DFT results

At the HSE06 hybrid DFT level, SnPtO<sub>4</sub> (I4<sub>1</sub>md, No. 109) shows a calculated min. direct gap of 2.674 eV. At the optB88-vdW level, Ga2SSe2 (Cc) shows a calculated min. direct gap of 1.206 eV. At the AM05 level, BaGeAs2O8 (C2/m) shows a calculated min. direct gap of 3.183 eV. At the HSE06 hybrid DFT level, Cs2CuAuCl2Br4 (I4/mmm) shows a calculated min. direct gap of 1.341 eV and a hole effective mass (harmonic mean over directions) of 0.431 mₑ. At the DD-RSH-CAM level, MoH3F3 (R3m) (at 8 GPa) shows a calculated min. direct gap of 6.216 eV. According to GW (G0W0@PBE), rock-salt NaCl (+2.25% biaxial strain in the (110) plane) has a calculated min. direct gap of 7.839 eV. Measurements on unstrained NaCl (Fm-3m) find a band gap of 9.0 eV. According to HSE06+D3(BJ), Hf<sub>4</sub>ZrS<sub>8</sub>Te<sub>2</sub> (C2/m, No. 12) has a calculated min. direct gap of 0.548 eV. According to rVV10, GeF4 (C2/c) has a calculated min. direct gap of 5.073 eV. According to HSE06 hybrid DFT, Sb<sub>2</sub>TeO<sub>6</sub> (Ccce, No. 68) has a calculated min. direct gap of 2.455 eV and a median photon energy of the optical transitions of 7.183 eV. At the HSE06 hybrid DFT level, MgGa2HfO6 (R3) (+1.5% uniaxial strain along [0001]) shows a calculated min. direct gap of 5.358 eV, a strain energy per atom of 1.746 meV/atom and a tension-positive uniaxial stress of 3.615 GPa. According to DD-r²SCANH, sulvanite Cu3VS4 (P-43m) has a calculated min. direct gap of 2.458 eV. According to GW (G0W0@HSE06), CsNa2Bi (Fm-3m) (on the lattice of CsNa2Sb) has a calculated min. direct gap of 1.270 eV. According to HSE06 hybrid DFT, Ca<sub>4</sub>MgCdP<sub>2</sub>As<sub>2</sub> (Cm, No. 8) has a calculated min. direct gap of 2.090 eV. According to HSE12, Cs2HAuCl6 (I4/mmm) has a calculated min. direct gap of 3.275 eV. According to PBEsol0, PbPo (F-43m) has a calculated min. direct gap of 1.780 eV. At the PBE0 level, C<sub>8</sub>H<sub>6</sub>I<sub>4</sub> (P-1, No. 2) shows a calculated min. direct gap of 4.155 eV. At the HSE06 hybrid DFT level, Tl<sub>2</sub>CdGeO<sub>4</sub> (I-4, No. 82) (on the lattice of K2CdGeO4) shows a calculated min. direct gap of 3.076 eV. According to DFT-LDA, HgBe3S3Se (Pmm2) has a calculated min. direct gap of 1.862 eV. According to DFT (PBEsol), Mg<sub>4</sub>ZnS<sub>5</sub> (R3m, No. 160) has a calculated min. direct gap of 2.624 eV. According to HSE06 hybrid DFT, MgZnTe2 (P3m1) has a calculated min. direct gap of 2.414 eV. At the r2SCAN meta-GGA level, BaCaNH (P6<sub>3</sub>mc, No. 186) (-1.2% uniaxial strain along [0001]) shows a calculated min. direct gap of 2.171 eV. According to HSE06 hybrid DFT, Ge2Bi2S5 (P-3m1) (+2.4% biaxial strain in the (0001) plane, other dimensions held) has a calculated min. direct gap of 1.167 eV and a median photon energy of the optical transitions of 3.274 eV. According to HSE06+D3, C<sub>4</sub>H<sub>2</sub>N<sub>4</sub>S<sub>4</sub> (C2/c, No. 15) (at 1.5 GPa) has a calculated min. direct gap of 4.398 eV. According to TPSSh, Mg<sub>4</sub>Sn<sub>3</sub>GeSb<sub>8</sub> (P1, No. 1) has a calculated min. direct gap of 0.970 eV. At the HSE06 hybrid DFT level, monoclinic FrCsAu₆Se₄ (C2/m) (+0.8% biaxial strain in the (010) plane) shows a calculated min. direct gap of 2.980 eV, a strain energy per atom of 0.063 meV/atom and an average of the two in-plane principal stresses (tension taken as positive) of 0.105 GPa. According to WC, Cs<sub>2</sub>AgCuBr<sub>6</sub> (I4/mmm, No. 139) (remark: doubtful: the gap is so narrow that the bands may be crossed or inverted) has a calculated min. direct gap of 0.164 eV. At the r²SCANh level, diantimony trioxide (P2<sub>1</sub>/m, No. 11) shows a calculated min. direct gap of 3.944 eV. In experiments on Sb2O3 (orthorhombic, Pccn), the optical gap is 3.3 eV. According to TASK, C<sub>8</sub>H<sub>10</sub>N<sub>2</sub> (P2<sub>1</sub>/c, No. 14) (at 2 GPa) has a calculated min. direct gap of 6.940 eV. According to DD-RSH-CAM, chalcopyrite silver aluminum disulfide (+1.5% shear strain between [110] and [001]) has a calculated min. direct gap of 3.693 eV. In experiments on unstrained AgAlS2 (I-42d), the band gap is 3.13 eV (single crystal, room-temperature gap). According to B3LYP, BaAg<sub>2</sub>ZrTeS<sub>2</sub>Se (P1, No. 1) has a calculated min. direct gap of 2.634 eV. At the r²SCAN0 level, Rb<sub>2</sub>SnClBr<sub>5</sub> (I4mm, No. 107) shows a calculated min. direct gap of 3.627 eV and a median photon energy of the optical transitions of 10.53 eV. According to rev-vdW-DF2, TiO<sub>3</sub> (Cmcm, No. 63) has a calculated min. direct gap of 2.269 eV.